First-principles data

[r2SCAN+U] Ca2MnFeO5 [Pnma]: net spin moment = 0.0 Bohr magnetons per atom
[r2SCAN] Ba₂Cu₂Se₃ [Pnma, no. 62]: net spin moment = 0.0 Bohr magnetons per atom
[r2SCAN] AlLaSr [P2₁/m, no. 11] (remark: the magnetic order is undecided): net spin moment = 0.0 Bohr magnetons per atom
[r2SCAN+rVV10] IrI2Br2 [Immm]: net spin moment = 0.0 Bohr magnetons per atom
[r2SCAN] B₂TiW [I4₁md, no. 109]: net spin moment = 0.0 Bohr magnetons per atom
[r2SCAN+U+rVV10] CoCu₂O₅Sb [P1̄, no. 2]: net spin moment = 0.1 Bohr magnetons per atom
[r2SCAN] Au2ScRuO6 [Amm2]: net spin moment = 0.0 Bohr magnetons per atom
[r2SCAN+rVV10] BeC₂Sc₂ [I4/mmm, no. 139]: net spin moment = 0.0 Bohr magnetons per atom
[r2SCAN+U+rVV10] Mo₂O₆Sn [Cmmm, no. 65] (remark: the magnetic order is undecided): net spin moment = 0.0 Bohr magnetons per atom
[r2SCAN] CoFe₂Ge [P4/mmm, no. 123]: net spin moment = 1.8 Bohr magnetons per atom; vs expt.: CoFe2Ge (F-43m): saturation moment per atom 1.35 μB (polycrystal, 5 K, SQUID magnetometry at 5 T)
[r2SCAN] delta-Cr: net spin moment = 0.0 Bohr magnetons per atom
[r2SCAN+U+rVV10] O₃Pb₂Ti [Pm, no. 6]: net spin moment = 0.0 Bohr magnetons per atom